Crystal & Symmetry & Case & Theory & Volume [Å³ per atom] & measured \\
\hline
HfTi$_2$C$_2$ & P3m1, No. 156 & at 5 GPa & r2SCAN meta-GGA & 12.9 & - \\
InAl$_3$P$_2$SbAs & Cm, No. 8 & - & HSE06 hybrid DFT & 24.3 & - \\
OsRhPtNi & Pmmm, No. 47 & - & GGA-PBEsol & 13.3 & - \\
ZrTa$_3$C$_2$ & C2/m, No. 12 & - & r2SCAN meta-GGA & 14.5 & - \\
CoNiPd$_2$ & P-6m2, No. 187 & - & r2SCAN meta-GGA & 13.1 & - \\
BaCoSn3 & I4mm & - & r2SCAN meta-GGA & 25.3 & - \\
CaAu$_2$ & P6/mmm, No. 191 & - & r2SCAN meta-GGA & 22.6 & CaAu2 (Imma): volume 21.88 Å³/atom (diffraction) \\
YCu2Sn2 & P4/nmm & +1% biaxial strain in the (001) plane & HSE12s & 20.7 & - \\
La$_2$CCl$_2$ & P-3m1, No. 164 & - & MACE-MPA-0+D3(BJ) (machine-learned potential) & 25.3 & - \\
MnFe$_2$MgN & P4/mmm, No. 123 & - & MACE-MPA-0 (machine-learned potential) & 11.5 & - \\
H$_8$TiP$_2$F$_6$ & P-3m1, No. 164 & - & HSE06+D3 & 11.0 & - \\
TiSi2 & P6422 & - & r2SCAN meta-GGA & 14.0 & TiSi2 (Fddd): volume 14.14 Å³/atom (diffraction) \\
MgCd2HgSe4 & P3m1 & - & PET-OMat-S (machine-learned potential) & 29.4 & - \\
ZnGaNO & Pca2$_1$, No. 29 & +3% uniaxial strain along [100] & GGA-PBEsol & 11.8 & - \\
MgCdCu$_2$Te$_4$ & I-4m2, No. 119 & - & GGA-PBEsol & 23.2 & - \\
Cu$_4$CdSi$_2$S$_7$ & C2, No. 5 & - & HSE06 hybrid DFT & 18.7 & - \\
FeSi & Pm-3m, No. 221 & +1.5% biaxial strain in the (111) plane & r2SCAN meta-GGA & 10.3 & - \\
WHf3S4Se4 & Cm & Cm order with 50% unlike pairs & GGA-PBEsol & 21.9 & - \\
Ni$_2$Se$_3$S & C2/m, No. 12 & C2/m order with 29% unlike pairs & r2SCAN+D3(BJ) & 17.2 & - \\
ZrCoGe & Pnma & +2% uniaxial strain along [010] & HSE06 hybrid DFT & 15.3 & - \\
Rn & Im-3m & - & rVV10 & 59.8 & - \\
Au3In2 & P-3m1 & - & PET-MAD-S 1.6 (machine-learned potential) & 21.3 & - \\
WS2 & P-6m2 & - & HSE06+D3 & 19.4 & WS2 (R3m): volume 17.74 Å³/atom (diffraction) \\
HfZr$_3$STe$_7$ & P3m1, No. 156 & +1.6% biaxial strain in the (0001) plane & rev-vdW-DF2 & 29.5 & - \\